First-principles data

Calculations on cubic NaBaSrO6I (F-43m, cubic) with DFT-LDA yield an orientationally averaged effective hole mass (harmonic average) of 1.488 m0, a shear modulus (VRH average) of 58.16 GPa, a Young's modulus E in the Hill approximation of 146.5 GPa, a frequency of the highest optical mode at Γ in the computed cell of 752.7 cm⁻¹, a Poisson's ratio νH in the Hill approximation of 0.259 and a polycrystalline longitudinal sound velocity of 5.522 km s⁻¹.
Calculations on Al substituting for Ge (next to 2 Ge, 7 Si, 3 Ti and 2 Zr) in ZrTi3Ge3Si5 (P2) (1 in 9) with r²SCAN yield a ΔE_sub of 0.2 eV.
Calculations on the (0001) surface plane of rhombohedral bismuth sulfide (R-3c, rhombohedral) (film 12.4 angstroms in thickness) with WC (remark: doubtful: it includes the strain energy of another functional's geometry) yield an E_surf of 0.4 J/m².
With r²SCAN, we obtain for neutral hydrogen in an interstitial position in tetragonal BaPtAl6 (P4/mmm, tetragonal) (pure-element reservoirs, 32-atom supercell) a formation energy E_f of 0.1 eV.
Calculations on a (001) surface slab of PtPd3Ag2 (slab thickness of about 8 Å, indexed in the ordered cell, Ag atoms nearest the surface replaced with Au) with r²SCAN yield a DOS within ~0.2 eV of EF of 1.136 states/eV per atom.
Calculations on Rh5InAl4 (P4/mmm) with optB86b-vdW yield a DOS within ~0.2 eV of EF of 0.283 states/eV per atom.
Calculations on As substituting for N in Ti3ZnN (P63/mmc) (1 in 6) with r²SCAN yield a ΔE_sub of 5.3 eV.
Calculations on trigonal LaAu2ZnAl2 (P-3m1, trigonal) with SevenNet-l3i5 (machine-learned potential) yield a lowest optical phonon frequency at Γ (imaginary shown as negative) of 52.30 cm⁻¹.
Calculations on an indium-for-silicon substitution (next to 2 Ge and 2 Si) in tetragonal ordered Sn0.1Ge0.3Si0.6 (I-4m2, tetragonal) (1 out of 30) with HSE (remark: doubtful) yield a ΔE_sub of 1.0 eV.
Experiment gives ZnP2 (P41212) a refractive index of 3.28 (single crystal, at 632.8 nm, in the basal plane, 293 K). Calculations on orthorhombic zinc diphosphide (Pna21, orthorhombic) with HSE yield an absorption edge at α = 10 μm⁻¹ of 3.048 eV, a reflectance at 589 nm of 27.33 %, a RI at 589 nm of 3.191, an optical extinction coefficient at a wavelength of 589 nm of 0.000, a RI at 193 nm of 2.537 and an optical extinction coefficient at a wavelength of 193 nm of 2.654.
Calculations on the (10-10) surface plane of trigonal Y3AsS2 (P-3m1, trigonal) (film 13.6 angstroms in thickness) with DFT-LDA (remark: doubtful: it includes the strain energy of another functional's geometry) yield an E_surf of 1.4 J/m².
With MACE-MPA-0 (machine-learned potential), we obtain for trigonal La3ZnIn2 (P-3m1, trigonal) (remark: without LO-TO splitting) a highest-frequency Γ mode without LO–TO splitting of 124 cm⁻¹.
Calculations on a neutral phosphorus-on-gallium antisite defect (site 2 of 2) in orthorhombic ordered Ga0.75Al0.25P0.5As0.5 (Cmm2, orthorhombic) (pure-element reservoirs, 32-atom supercell) with HSE (remark: doubtful: it includes the strain energy of another functional's geometry) yield a formation energy E_f of 3.1 eV.
Calculations on the (010) surface plane of monoclinic Y3GeTe2 (C2/m, monoclinic) (film 12.7 angstroms in thickness) with HSE yield a calculated bandgap of 0.0 eV.
Calculations on an indium-for-germanium substitution in rhombohedral ordered Mg1.5Zn0.5GeO4 (R-3m, rhombohedral) (1 out of 4) with r²SCAN yield a lattice constant a of 5.923 Å, a unit-cell edge length c of 14.48 Å, an average distance from the dopant site to its 4 nearest neighbors of 2.028 Å and a change in cell volume per atom of 3.739 %.
With WC, we obtain for a neutral Zr-on-Ti antisite (site 3 of 3) in Zr2Ti3NbN6 (Pm) (24-atom cell, from the pure elements) (remark: doubtful: it includes the strain energy of another functional's geometry) a formation energy E_f of 0.1 eV.